Simulation summary

* CrS (P63/mmc): MACE-MPA-0 (machine-learned potential) (remark: doubtful: it relaxed to a cell whose proportions differ from the given one's by over 8%) average volume per atom 14.3 Å3/atom; vs experiment: volume = 14.81 Å³/atom (diffraction)